Simulation summary

- hexagonal MoTe2, -1.5% axial strain in the [1-100] direction: LDA strain-induced change in total energy 2.285 meV/atom, uniaxial stress σ (positive in tension) -2.025 GPa
- HfAlC2 (space group P4/mmm, #123): r2SCAN electron-phonon resistivity at 300 K 25.5 uOhm cm
- SrIrCuZn (space group R3m, #160): HSE06 (remark: without LO-TO splitting) highest-frequency Γ mode without LO–TO splitting 230 1/cm
- RbKNaAs (space group P63mc, #186): PET-OMAD-S (machine-learned potential) formation enthalpy -0.34 eV/atom
- SrNiSi (space group P4/nmm, #129): PBEsol density of states N(E) averaged over approximately EF ± 0.4 eV 0.691 states/eV per atom, maximum zone-centre phonon frequency ω_max of the modelled cell 360.2 1/cm
- BiNbO4 (space group I41/amd, #141): PBEsol softest optical mode frequency at q = 0 (negative if unstable) 50.43 1/cm, average high-frequency dielectric constant 5.287, directionally averaged long-wavelength refractive index 2.299, ne − no 0.247
- LaRhGa5 (space group P4/mmm): PBEsol mean atomic volume 19.0 Å³ per atom
- InAl3N2P2 (space group P3m1, #156): r2SCAN softest optical mode frequency at q = 0 (negative if unstable) 55.60 1/cm
- Hf2SnVSe8 (space group P3m1, #156): MS1 (remark: doubtful: it includes the strain energy of another functional's geometry) formation enthalpy -0.91 eV/atom
- BaZnNiGa (space group R3m, #160): PBEsol single-crystal elastic constant C13 24.12 GPa, single-crystal elastic constant C33 83.05 GPa, single-crystal elastic constant C44 4.49 GPa, orientationally averaged unscreened plasma frequency 4.226 eV, ab-plane unscreened plasma frequency 4.875 eV, intraband plasma energy for polarisation parallel to the c axis 2.458 eV
- PtSi2 (space group Fm-3m): revTPSS mean atomic volume 15.9 Å³ per atom
- catangasite (Ca3Ga3Si2TaO14): r2SCAN+D3(BJ) static k value 24.0 [lab value: static permittivity 16.29 (in the basal plane, 295 K, free)]
- Cs2KOI (space group P4/mmm): HSE06 mean atomic volume 37.7 Å³ per atom
- Ba2Cu3Se5 (space group Cmmm, #65): HISS theoretical band-gap energy 0.00 eV
- InGa3P3Sb (space group Pm, #6), [010], [100] shear strain component = +6.75%: HSE06 mean distance to the closest neighbouring atom 2.422 angstrom, minimum first-shell coordination distance d_min of Ga 2.355 angstrom, maximum first-shell bond length around gallium 2.590 angstrom
- VRuSi (space group P63/mmc, #194): r2SCAN crystal density 7.723 g/cm^3, mean distance to the closest neighbouring atom 2.461 angstrom, a 4.230 angstrom, length of lattice vector c 4.997 angstrom, avg. NN distance at the Ru site (7 neighbors) 2.544 angstrom